Calculated properties

pentacopper silicide (P-62m, No. 189)
functional: PET-MAD-S 1.6 (machine-learned potential)
enthalpy of formation: -0.07 eV atom⁻¹

K₄BrCl₃ (Imm2, No. 44)
functional: r2SCAN meta-GGA
D_calc: 1.772 g/cm3
mean nearest-neighbor separation: 3.104 angstrom
lattice parameter along the a axis: 5.405 angstrom
lattice parameter b: 12.64 angstrom
unit cell dimension c: 9.400 angstrom
average distance from Cl to its 5 nearest neighbors: 3.123 angstrom

Cu₃NbSeTe₃ (R3m, No. 160)
functional: PET-OMAD-S (machine-learned potential)
average volume per atom: 24.5 Å³/atom

Al₂PSb (Pmc2₁, No. 26), biaxially strained by -1% in the (001) plane
functional: DFT (PBEsol)
remark: without LO-TO splitting
highest-frequency Γ mode without LO–TO splitting: 427 cm⁻¹

LaInSe2 (P21)
functional: r2SCAN meta-GGA
harmonic average of the effective mass of holes over crystal directions: 0.358 mₑ

HfIrCu (Cmcm, No. 63), biaxially strained by -0.75% in the (010) plane
functional: r2SCAN meta-GGA
calculated band gap: 0.00 eV

VTaC (P2₁/m, No. 11)
functional: r²SCAN+SOC
enthalpy of formation: -0.61 eV atom⁻¹

InSnP (F-43m, No. 216)
functional: PBEsol+D3(BJ)
remark: doubtful
frequency of the lowest Γ-point optical mode (negative values denote imaginary frequencies): 25.47 cm⁻¹

3R β-CuCNS (R3m)
functional: HSEsol
calculated band gap: 3.36 eV
experiment: optical gap = 3.6 eV (β, p-type, absorption edge at 345 nm, diffuse reflectance)

MgPd₅ (Cmmm, No. 65), (001) biaxial strain, ε_∥ = +2.4%, ε_⊥ = 0
functional: PET-MAD-S 1.6 (machine-learned potential)
frequency of the lowest Γ-point optical mode (negative values denote imaginary frequencies): 100.5 cm⁻¹

Au₂TiSe₃ (Imm2, No. 44)
functional: DFT (PBEsol)
enthalpy of formation: -0.36 eV atom⁻¹

Ga2Se3 (Pbcn)
functional: DFT-LDA
average volume per atom: 20.3 Å³/atom
experiment: Ga2Se3 (Cc): volume = 24.56 Å³/atom (diffraction)

La₃Y₃Bi₃Te₂Se (Cm, No. 8), under an applied pressure of 3 GPa
functional: r2SCAN meta-GGA
electronic DOS in a window of about ±0.4 eV centered on the Fermi energy: 0.442 states/eV per atom

Mg₄Ag₃In (P4/mmm, No. 123)
functional: HSE06 hybrid DFT
electronic DOS in a window of about ±0.2 eV centered on the Fermi energy: 0.255 states/eV per atom

BaCu₂Bi₂ (P4/nmm, No. 129)
functional: HSE06 hybrid DFT
remark: without LO-TO splitting
highest-frequency Γ mode without LO–TO splitting: 151 cm⁻¹

TiNbVW (F-43m, No. 216), under an applied pressure of 3 GPa
functional: MACE-MPA-0 (machine-learned potential)
remark: without LO-TO splitting
highest-frequency Γ mode without LO–TO splitting: 257 cm⁻¹

V₃Cr (Immm, No. 71)
functional: r2SCAN meta-GGA
average volume per atom: 12.7 Å³/atom

Y₂Mn₃FeAl₄C₂ (Fmmm, No. 69)
functional: DFT (PBEsol)
B_0: 155 GPa

CaBeGe (F-43m)
functional: DFT (PBEsol)
enthalpy of formation: -0.09 eV atom⁻¹

Ca₂MgNAs (P4/mmm, No. 123)
functional: PET-OMat-S (machine-learned potential)
B_0: 66 GPa

Ga₂AlBN₄ (P-42m, No. 111)
functional: PBEsol+D3
polycrystalline shear wave velocity: 5.233 km s⁻¹
θ_D^el: 811.7 K

VZn₂Ga (P4/mmm, No. 123)
functional: BLYP
remark: without LO-TO splitting
highest-frequency Γ mode without LO–TO splitting: 248 cm⁻¹

Li₂Ni₃Si (R-3m, No. 166)
functional: HSE06 hybrid DFT
calculated band gap: 0.00 eV

NaAgHgSiTe₄ (I-4, No. 82)
functional: TASK
average electron effective mass: 0.17 mₑ

GaB₄As₃PSb (P1, No. 1), uniaxial strain ∥ [100]: -2.4%, transverse dimensions constant
functional: HSE06 hybrid DFT
calculated band gap: 1.39 eV

Rb₂ScInI₄Br₂ (P-1, No. 2)
functional: DFT (PBEsol)
arithmetic mean of the Voigt and Reuss shear moduli: 5.45 GPa
VRH Young's modulus: 14.47 GPa
ω_max(Γ) of the simulation cell: 237.9 cm⁻¹
energy relative to the composition-weighted average of Rb₂ScInI₆ and Rb₂ScInBr₆ in their R-3 forms: -6.797 meV/atom
isotropic Poisson ratio (VRH): 0.327
longitudinal acoustic velocity (polycrystalline average): 2.263 km s⁻¹

MnScAlS₂Se₂ (P1, No. 1)
functional: r2SCAN meta-GGA
enthalpy of formation: -1.35 eV atom⁻¹

Ti₂SiGe (Pm, No. 6)
functional: HSE06 hybrid DFT
electronic DOS in a window of about ±0.4 eV centered on the Fermi energy: 0.328 states/eV per atom
ω_max(Γ) of the simulation cell: 421.7 cm⁻¹

NaLa₂TaO₆ (P2₁/c, No. 14), (010) biaxial strain, ε_∥ = -2.4%, ε_⊥ = 0
functional: r2SCAN meta-GGA
mean nearest-neighbor separation: 2.078 angstrom
minimum distance from Na to its nearest neighbors: 2.232 angstrom
maximum first-shell Na–neighbour separation r_max: 2.304 angstrom

KY2NbO6 (C2/m)
functional: HSE06 hybrid DFT
remark: doubtful: it includes the strain energy of another functional's geometry
enthalpy of formation: -3.21 eV atom⁻¹

MgZn6Se6Te (R3m)
functional: DFT (PBEsol)
B_0: 59 GPa

TaCo₂Ni (P4/mmm, No. 123)
functional: r2SCAN meta-GGA
D_calc: 12.54 g/cm3
mean nearest-neighbor separation: 2.545 angstrom
lattice parameter along the a axis: 3.658 angstrom
unit cell dimension c: 3.539 angstrom
average distance from the Ta site to its 12 nearest neighbors: 2.559 angstrom